DFT results

formula, symmetry, system, functional, remark, highest zone-center phonon [cm⁻¹], experiment
cubic WO₃, -, -1% uniaxial strain along [110], DFT-PBE, without LO-TO splitting, 566, -
barium calcium titanium oxide BaCaTi₂O₆, P4/mmm, -, rigid-ion Morse (force field), without LO-TO splitting, 759, -
PbSi₅C₃Ge₃, P3m1, -, PET-MAD-S 1.6 (machine-learned potential), without LO-TO splitting, 852, -
V₅C₂N₃, R3̄m, -, PET-OMat-S (machine-learned potential), without LO-TO splitting, 705, -
rubidium molybdenum oxide Rb₂MoO₄, Fd3̄m, -, DFT-PBEsol, without LO-TO splitting, 882, -
Hf₃Zr₃CN₅, P2/m, -, PET-MAD-S 1.6 (machine-learned potential), without LO-TO splitting, 593, -
Bi₂O₂S, I4/mmm, on the lattice of Bi2O2Se, PET-MAD-S 1.6 (machine-learned potential), without LO-TO splitting, 428, -
zinc antimonide ZnSb₂, Pa3̄, -, MACE-MPA-0 (machine-learned potential), without LO-TO splitting, 153, -
KYO2, R-3m, -, PET-OMat-S (machine-learned potential), without LO-TO splitting, 460, -
Ta₄AsBr, P4mm, -, MACE-MPA-0 (machine-learned potential), without LO-TO splitting, 150, -
Sn2SSe, P4/mmm, -1.6% uniaxial strain along [100], SevenNet-0 (machine-learned potential), without LO-TO splitting, 69, -
Al₃As₂Sb, Imm2, +1.6% uniaxial strain along [100], DFT (LDA), without LO-TO splitting, 357, -
SnSi₃Ge₄, P4̄3m, "+2% biaxial strain in the (001) plane, other dimensions held", MACE-MPA-0 (machine-learned potential), without LO-TO splitting, 281, -
bismuth sulfide Bi₂S₃, -, nanosheet, SevenNet-0 (machine-learned potential), without LO-TO splitting, 245, -
platinum silicide Pt₂Si, Fm3̄m, -, DFT (r2SCAN), without LO-TO splitting, 328, -
SiGe, P3m1, -, GFN1-xTB (tight binding), without LO-TO splitting, 435, "Si0.5Ge0.5 (diamond-type random alloy, Fd-3m): highest zone-centre phonon = 490 cm⁻¹ (film, 300 K, Raman scattering)"
NaCl-type ScBi, -, -, r2SCAN+rVV10, without LO-TO splitting, 194, -
Cd₄SSeTe₂, Pm, -, Stillinger-Weber (force field), without LO-TO splitting, 339, -
C₃Si, P4̄m2, -, DFT-PBEsol, without LO-TO splitting, 1055, -
paraelectric LiNbO₃, -, -, DFT-PBEsol, without LO-TO splitting, 873, "LiNbO3 (R-3): highest zone-centre phonon = 738 cm⁻¹ (powder, Raman scattering)"
HfZr2Ta3N6, Pmm2, -, MACE-MPA-0 (machine-learned potential), without LO-TO splitting, 516, -
gallium oxide Ga₂O₃, R3m, on the lattice of Al2O3, PET-OMat-S+D3(BJ) (machine-learned potential), without LO-TO splitting, 875, "unstrained Ga2O3 (β, C2/m): highest zone-centre phonon = 772 cm⁻¹ (298 K, Ag(10), highest Raman-active mode)"
WAsBr, -, "nanosheet, +1% biaxial strain in its plane", DFT (r2SCAN), without LO-TO splitting, 276, -
PbCdSe2, P4/mmm, -, DFT-PBEsol, without LO-TO splitting, 128, -
Os, P6₃/mmc, +1% biaxial strain in the (11-20) plane, DFT-PBEsol, without LO-TO splitting, 211, -
Si₃Sb₄, P6₃/m, -, PET-OMAD-S (machine-learned potential), without LO-TO splitting, 334, -
SnSb₂Se₂Te₂, R3̄m, -, DFT (LDA), without LO-TO splitting, 166, -
SrGeCO, P3m1, on the lattice of SrSnCO, DFT-PBEsol, without LO-TO splitting, 483, -
NbH, I4/mmm, "+1.5% biaxial strain in the (001) plane, other dimensions held", DFT-PBEsol, without LO-TO splitting, 1683, -
Au3Zn, Pm-3m, on the lattice of Au3Cd, optB88-vdW, without LO-TO splitting, 136, -
mercury zinc sulfide HgZn₃S₄, P4̄m2, "+2.4% biaxial strain in the (001) plane, other dimensions held", DFT-PBEsol, without LO-TO splitting, 299, -
SrCaTa2O6, I-42m, -, SevenNet-0 (machine-learned potential), without LO-TO splitting, 717, -